DFT results

formula  symmetry  system  method  result  experiment
LaSc2NbS6  R-3m  -  r2SCAN+rVV10  net spin moment 0.00 Bohr magnetons per atom  -
Ga2 S5 Ti1  C2/m, No. 12  -  r2SCAN+rVV10  E_f -1.04 eV/atom  -
Li6MgF8  Fm-3m  (210) surface  r2SCAN  surface energy γ 0.71 J m⁻²  -
P1 Se6 Sr2 Y1  P2_1, No. 4  -  r2SCAN  mass density 4.27 g/cc; formation energy ΔE_cp relative to the most competing phases 108 meV/atom; cohesive energy 4.12 eV/atom  -
Mn2 Nb1 Si1  Fm-3m, No. 225  -  r2SCAN  shear modulus of elasticity 121 GPa; elastic modulus 312 GPa  -
calcium scandate  P-6, No. 174  -  r2SCAN  mass density 3.88 g/cc; formation energy ΔE_cp relative to the most competing phases 55 meV/atom; cohesive energy 6.71 eV/atom  CaSc2O4 (Pnma): density = 3.89 g/cm³
F2 Fe1 Mo1 N4 Si2  Cm, No. 8  -  HSE06  calculated E_g 0.70 eV  -
La3Sn  I-4  no spin  r2SCAN  cell volume per atom 35.3 Å3/atom  La3Sn (Pm-3m): volume = 33.65 Å³/atom (diffraction)
CuCrTiO4  P21  -  r2SCAN+U  largest atomic magnetic moment 2.41 μ_B; μ_0M_s 0.00 T; E(lowest non-FM order) − E(FM) -11 meV per magnetic atom  -
Cu3NiO6  P21  -  r2SCAN+U  cell volume per atom 9.3 Å3/atom  -
Cu2 Mo1 O5  C2/c, No. 15  -  r2SCAN  shear modulus of elasticity 19 GPa; elastic modulus 54 GPa  -
iron(III) tantalate  C2/m, No. 12  -  r2SCAN+U+rVV10  bulk modulus 191 GPa  -
Ga4 Ni8 Ta3 V1  Pm-3m, No. 221  -  r2SCAN  shear modulus of elasticity 52 GPa; elastic modulus 144 GPa  -
Be7 S4 Se10 Zn7  Fdd2, No. 43  -  HSE06  calculated minimum direct band gap 3.62 eV  -
Al2 Co1 O6 Ti1  R-3m, No. 166  -  r2SCAN+U  E_f -2.77 eV/atom  -
C2 F3 N1  R3m, No. 160  -  HSE06+D3  calculated E_g 9.25 eV  -